Calculated properties

With GW (G0W0@LDA), we obtain for MgZnO2 (space group P3m1) (-1% uniaxial strain along [1-100]) a theoretical band gap of 3.63 eV. In the lab, Mg0.5Zn0.5O (alloy) shows a band gap of 4.5 eV (film).
With PBE+D3(BJ), we obtain for AlB7P8 (space group Imm2, No. 44) a lattice constant a of 3.274 Å, a lattice constant b of 27.69 Å, a lattice constant c of 5.762 Å, a density of 2.228 g/cm³ and a mean distance to the nearest neighbour of 1.882 Å.
With GLLB-SC, we obtain for GeSi4C7 (space group P-6) (+2.25% shear strain between [11-20] and [1-100]) a theoretical band gap of 1.04 eV.
With PBEsol, we obtain for HfWC2 (space group R-3m, No. 166) a density of states within about 0.2 eV of the Fermi level of 0.277 states/eV per atom and a mean Fermi velocity of 6.169 10⁵ m/s.
Calculations on ordered Sc0.5In0.25Al0.25N (space group P2/m, No. 10) with LDA yield a shear modulus (Hill average) of 136.8 GPa, a Young's modulus (Hill average) of 341.0 GPa, a Poisson's ratio (Hill average) of 0.247, a longitudinal speed of sound in a polycrystal of 8.509 km/s and a transverse speed of sound in a polycrystal of 4.934 km/s.
Calculations on PtTe (space group R-3m, No. 166) ((0001) plane strained biaxially by +2%, remaining dimensions unchanged) with PBE+D3(BJ) yield a mean distance to the nearest neighbour of 2.624 Å, a shortest distance from Te to its first shell of neighbours of 2.624 Å and a longest distance from Te to its first shell of neighbours of 2.624 Å.
Calculations on GeSb2Se2Te2 (space group R-3m) (-1.5% biaxial strain in the (0001) plane) with r²SCAN yield a volume of 26.9 Å³ per atom.
Calculations on Ru2Co2Ni (space group R3m) (on the lattice of Fe2Co2Ni) with r²SCAN yield a magnetic moment of 0.81 μB per atom.
With LAK, we obtain for Y2TiAlO6 (space group Fm-3m, No. 225) a magnetic moment of 0.08 μB per atom.
With PBEsol, we obtain for Ta2O5 (tantalum(V) oxide) (space group Pmmn, No. 59) a longest distance from O to its first shell of neighbours of 2.195 Å.
Calculations on Ge2V2Te5 (space group P-3m1, No. 164) with rev-vdW-DF2 yield a volume of 25.8 Å³ per atom.
Calculations on In2BP2As (space group Imm2, No. 44) with HSE06@PBE yield a theoretical smallest direct gap of 1.421 eV.
Calculations on ordered AlAs0.5Sb0.5 (space group P-4m2, No. 115) (uniaxially strained by -3% along [100]) with LDA yield a theoretical band gap of 0.44 eV.
With LDA, we obtain for PbCd6HgSe8 (space group Pm, No. 6) (+1% isotropic strain within the (001) plane) a volume of 29.0 Å³ per atom.
With PET-OMat-S (machine-learned potential), we obtain for ordered Hf0.25Zr0.75N (space group R-3m, No. 166) a bulk modulus of 240 GPa.
With PBE, we obtain for TiNiGe3 (space group Cmmm, No. 65) a formation energy of -0.16 eV per atom.
Calculations on ordered MgGa0.5Al1.5O4 (space group Cm, No. 8) (uniaxially strained by -2.4% along [010]) with PBEsol yield a lattice constant a of 16.91 Å, a lattice constant b of 3.038 Å, a lattice constant c of 5.473 Å, a density of 3.883 g/cm³, a mean distance to the nearest neighbour of 1.898 Å and a shortest distance from O to its first shell of neighbours of 1.754 Å.
With PBE, we obtain for Fe23B3C3 (space group R3m, No. 160) a magnetic moment of 1.65 μB per atom.
Calculations on Ni2Si (dinickel silicide) (space group Pnma, No. 62) (-1.5% isotropic strain within the (001) plane) with PBEsol yield a volume of 10.5 Å³ per atom. As measured, unstrained Ni2Si (Pnma) has a volume of 10.92 Å³/atom (diffraction).
Calculations on Sb2RuAlO6 (space group C2/m, No. 12) (3 GPa) with PBEsol yield a magnetic moment of 0.06 μB per atom.
Calculations on NdVO3 (space group Pm-3m, No. 221) (6 GPa) with PBEsol yield a magnetic moment of 0.71 μB per atom.
With PBEsol, we obtain for NbMoPt2 (space group Pm, No. 6) ((001) plane strained biaxially by +2%, remaining dimensions unchanged) a density of states within about 0.2 eV of the Fermi level of 0.910 states/eV per atom, an energy relative to the unstrained cell of 21.79 meV/atom and a mean in-plane stress, positive in tension of 11.04 GPa.
With PBEsol, we obtain for SrLa2Sn3O9 (space group P-3m1, No. 164) (5 GPa) a theoretical band gap of 0.00 eV.
Calculations on IrCo3 (space group P-6m2) with SCAN yield a density of states within about 0.2 eV of the Fermi level of 0.878 states/eV per atom, a mean Fermi velocity of 3.433 10⁵ m/s, a spin polarisation near the Fermi level of -34.39 % and a largest spin moment on one atom of 1.920 μB.